K2Cr3Cl2F6 (P21/c) by r²SCAN+U => calculated density 3.03 g/cm^3, energy relative to competing phases -5 meV atom⁻¹
CeCo11Os (Imm2) by PBE => calculated density 9.96 g/cm^3, energy relative to competing phases 49 meV atom⁻¹, atomization energy per atom 5.24 eV per atom, N(E_F) 1.45 per eV per atom
TlZnBr3 (Pm-3m) by HSE06 => theoretical VBM–CBM gap 1.56 eV
CsZnNiF6 (Imma) by r²SCAN+U => largest atom-resolved magnetic moment 0.95 Bohr magnetons, net magnetization 0.00 T, energy of the lowest non-ferromagnetic order relative to the ferromagnetic state -34.6 meV per magnetic atom
Li2SrSnS4 (I-42m) by r²SCAN+rVV10 => formation energy per atom -1.44 eV per atom
Li2SnS3 (C2/m) by HSEsol => cell volume per atom 17.6 A^3/atom [lab value: Li2SnS3 (C2/c): volume 18.06 Å³/atom (296 K, diffraction)]
LiCoSbO4 (Imma) by r²SCAN+U => cell volume per atom 11.1 A^3/atom
Li10Ag2O7 (I-4m2) by r2SCAN => cell volume per atom 9.4 A^3/atom
Mn2VO5 (Cc) by r²SCAN+U => formation energy per atom -2.16 eV per atom
Y2In3Pb3 (Pmmm) by r2SCAN => formation energy per atom -0.44 eV per atom
Na2AuBi (Cmcm) by r²SCAN+rVV10 => cell volume per atom 26.1 A^3/atom
ScOsSi (Pnma) by r2SCAN => formation energy per atom -0.83 eV per atom
CaY2Be3Si3 (P-62m) by r2SCAN => calculated density 3.37 g/cm^3, energy relative to competing phases 29 meV atom⁻¹, atomization energy per atom 4.56 eV per atom, N(E_F) 0.38 per eV per atom
Rb2PbF6 (Cmcm) by r²SCAN+rVV10 => calculated density 5.72 g/cm^3, energy relative to competing phases 17 meV atom⁻¹, atomization energy per atom 3.78 eV per atom
Na2FeIO6 (P-31c) by r2SCAN => largest atom-resolved magnetic moment 3.90 Bohr magnetons, net magnetization 0.00 T, energy of the lowest non-ferromagnetic order relative to the ferromagnetic state -10 meV per magnetic atom
Y8Fe2As9 (C2/m) by r2SCAN => cell volume per atom 23.1 A^3/atom
VMoAl6 (P4/mmm), NM calculation by r2SCAN => formation energy per atom -0.32 eV per atom
Ba2CeReO6 (C2/m) by r²SCAN+U => largest atom-resolved magnetic moment 1.24 Bohr magnetons, net magnetization 0.00 T, energy of the lowest non-ferromagnetic order relative to the ferromagnetic state -50 meV per magnetic atom
Hf5Sn2Te3Se9 (Pm) by r²SCAN+rVV10 => calculated density 6.88 g/cm^3, energy relative to competing phases 60 meV atom⁻¹, atomization energy per atom 4.97 eV per atom
CaNb2O4 (Pnnm) by PBE => calculated density 5.39 g/cm^3, energy relative to competing phases 51 meV atom⁻¹, atomization energy per atom 6.68 eV per atom
LuScBr3Cl3 (R3) by PBE => theoretical lowest direct bandgap 3.47 eV
LiCd4As3 (Cm) by r2SCAN => formation energy per atom -0.30 eV per atom
scheelite-type rubidium pertechnetate (I41/a) by r2SCAN => formation energy per atom -1.85 eV per atom
Ba2MnCrO6 (R-3m) by r2SCAN => formation energy per atom -2.60 eV per atom